Calculated properties

* LiO [P42/mnm], at 20 GPa: r2SCAN meta-GGA volume 7.1 Å³ per atom [measured: LiO (P63/mmc) at ambient pressure: volume = 8.37 Å³/atom (diffraction)]
* Ta3Nb2Au [P4/mmm]: SevenNet-l3i5 (machine-learned potential) (remark: doubtful: it relaxed to a cell whose proportions differ from the given one's by over 8%) bulk modulus 189 GPa
* Y$_4$C$_2$SSe [#187]: PET-OMAD-S (machine-learned potential) shear modulus (Hill average) 71.94 GPa, Young's modulus (Hill average) 175.4 GPa, elastic constant C11 188.6 GPa, elastic constant C12 53.72 GPa, elastic constant C13 58.53 GPa, elastic constant C33 219.9 GPa
* KCl$_2$ [#139]: DFT (PBEsol) energy of formation -1.37 eV per atom
* NiTaP$_2$ [#194]: DFT-LDA density of states within about 0.2 eV of the Fermi level 0.391 states/eV per atom
* Sr2Ni2Ru2Si3Ge [C2]: r2SCAN-L density of states within about 0.2 eV of the Fermi level 0.379 states/eV per atom
* Ba$_3$In$_2$O$_6$ [#139], +3% shear strain between [110] and [001]: PET-MAD-S 1.6 (machine-learned potential) lowest optical phonon at the zone centre (negative if imaginary) 62.46 cm⁻¹
* SnBr4 [P-43m], on the lattice of SnCl4: HSE06+D3 calculated band gap 3.06 eV
* RbK₂LaCl₆ [R3, No. 146], uniaxially strained by +4.5% along [0001]: PET-MAD-S 1.6 (machine-learned potential) volume 36.6 Å³ per atom
* 1T-VSe$_2$, +2% uniaxial strain along [0001]: HSE12s largest spin moment on one atom 1.793 μB
* BeZn2S2Se [I-4m2]: DFT (PBEsol) hole mass (harmonic mean over directions) 0.370 m_e, shear modulus (Hill average) 38.13 GPa, Young's modulus (Hill average) 98.65 GPa, elastic constant C11 138.5 GPa, elastic constant C12 36.21 GPa
* NaNbO$_3$ [#160]: mBEEF (remark: doubtful: the cell isn't fully relaxed) volume 12.5 Å³ per atom [measured: NaNbO3 (Pbcm): volume = 11.89 Å³/atom (diffraction)]
* Ti2Ag2Cu2InAl [P-4m2]: r2SCAN meta-GGA resistivity from phonons at 300 K (in the basal plane) 25.29 μΩ cm, resistivity from phonons at 300 K (along c) 24.27 μΩ cm, electron-phonon coupling constant λ 0.317, electrons' mean free path at 300 K 5.745 nm
* hexagonal ZnS, +6.75% shear strain between [1-100] and [0001]: r2SCAN meta-GGA (remark: without LO-TO splitting) top optical phonon 339 cm⁻¹ [measured: unstrained ZnS (F-43m): highest zone-centre phonon = 277 cm⁻¹ (Raman scattering at room temperature)]
* Hf3TiO8 [C2/m], -2.4% biaxial strain in the (001) plane, other dimensions held: r2SCAN+D3(BJ) (remark: without LO-TO splitting) top optical phonon 861 cm⁻¹
* Zr$_3$S$_3$Se$_2$Te [#156]: DFT-LDA density of states within about 0.2 eV of the Fermi level 0.207 states/eV per atom
* YTlSnI6 [P312], on the lattice of YTlGeI6: GW (G0W0 from HSE06) calculated smallest direct gap 4.181 eV
* YAlWO$_6$ [#149]: mBEEF calculated band gap 3.44 eV
* In$_6$NP$_4$As [#146], +2% biaxial strain in the (0001) plane: r2SCAN meta-GGA strain normal to the (0001) plane -1.101 %
* RbPtO6Br [P312]: CAM-B3LYP calculated smallest direct gap 6.151 eV
* Ta$_2$PtAl$_3$ [#194]: DFT (PBEsol) energy of formation -0.62 eV per atom
* CsNO3 [R3m]: DFT (PBEsol) elastic constant C33 10.41 GPa, elastic constant C44 4.90 GPa, Poisson's ratio (Hill average) 0.333, longitudinal speed of sound in a polycrystal 2.454 km/s, transverse speed of sound in a polycrystal 1.228 km/s, elastic Debye temperature 149.8 K
* CsZn4P2As [P4/mmm]: MACE-MPA-0 (machine-learned potential) volume 23.0 Å³ per atom
* Zr$_3$Co [#63], +0.75% shear strain between [010] and [001]: r2SCAN meta-GGA density of states within about 0.2 eV of the Fermi level 1.170 states/eV per atom, energy relative to the unstrained cell 0.145 meV/atom, shear stress 0.311 GPa